Benchmark for K2Ni(H2P2O7)2·2H2O (P-1)

Volume: calculated: r2SCAN+U 11.38 Å³/atom | experiment: 11.48 Å³/atom (293 K, diffraction)